Calculated properties

formula; symmetry; theory; remark; result; experiment
trigonal B3P2Sb; P3m1, #156; HSE06; doubtful: it includes the strain energy of another functional's geometry; formation energy -0.06 eV/atom; -
orthorhombic WNi2; Immm, #71; HISS; without LO-TO splitting; highest zone-center phonon frequency 285 cm-1; -
rhombohedral Li4SrAs2; R-3m, #166; PBEsol; -; volume 18.8 Å³/atom; -
TaWMo4; Cmmm; r2SCAN; -; density of states within about 0.2 eV of the Fermi level 0.452 states/eV per atom; -
antiperovskite Co3ZnC; -; PBEsol; without LO-TO splitting; highest zone-center phonon frequency 656 cm-1; -
scheelite-type YVO4; I41/a, #88; r2SCAN; -; "density 4.769 g/cm³; mean distance to the nearest neighbour 1.832 Å; lattice constant a 5.034 Å; lattice constant c 11.20 Å; mean distance from the Y site to its 8 nearest neighbours 2.368 Å"; "a = 5.032, c = 11.233 Å (powder, synchrotron X-ray diffraction); YVO4 (I41/amd): density = 4.22 g/cm³ (298 K)"
tetragonal BaRuGa3; I4mm, #107; PBEsol; -; "resistivity times mean free path, ρλ (in the basal plane) 19.11 10⁻¹⁶ Ω m²; resistivity times mean free path, ρλ (along c) 29.52 10⁻¹⁶ Ω m²; Poisson's ratio (Hill average) 0.310; longitudinal speed of sound in a polycrystal 3.519 km/s; transverse speed of sound in a polycrystal 1.846 km/s; elastic Debye temperature 218.6 K"; -
CsKPb2O3; C2; vdW-DF3-opt2; -; volume 24.0 Å³/atom; -
tetragonal MnFe2Pd3; P4/mmm, #123; LDA; not the ground state; net magnetic moment 1.76 μB/atom; -
tetragonal SrMgAl3; I-4m2, #119; SevenNet-0 (machine-learned potential); -; lowest optical phonon at the zone centre (negative if imaginary) 85.77 cm⁻¹; -
rhombohedral LaZnPN; R3m, #160; r2SCAN; -; "density of states within about 0.2 eV of the Fermi level 0.966 states/eV per atom; mean Fermi velocity 2.339 10⁵ m/s; Drude plasma energy (mean over directions) 3.299 eV; Drude plasma energy (in the basal plane) 3.460 eV; Drude plasma energy (along c) 2.952 eV; resistivity times mean free path, ρλ (mean over directions) 14.08 10⁻¹⁶ Ω m²"; -
MgScCu; Cmcm; r2SCAN; -; formation energy -0.17 eV/atom; -
PbSnAs2; I-42d; r2SCAN; doubtful: it relaxed to a cell whose proportions differ from the given one's by over 8%; lowest optical phonon at the zone centre (negative if imaginary) 41.39 cm⁻¹; -
YCu4Zn2; I4/mmm; r2SCAN; -; volume 14.4 Å³/atom; -
tetragonal V4CrMn; P4/mmm, #123; optB86b-vdW; -; density of states within about 0.2 eV of the Fermi level 0.853 states/eV per atom; -
Cd3BeS3Te; R3m; r2SCAN; -; computed band gap 1.56 eV; -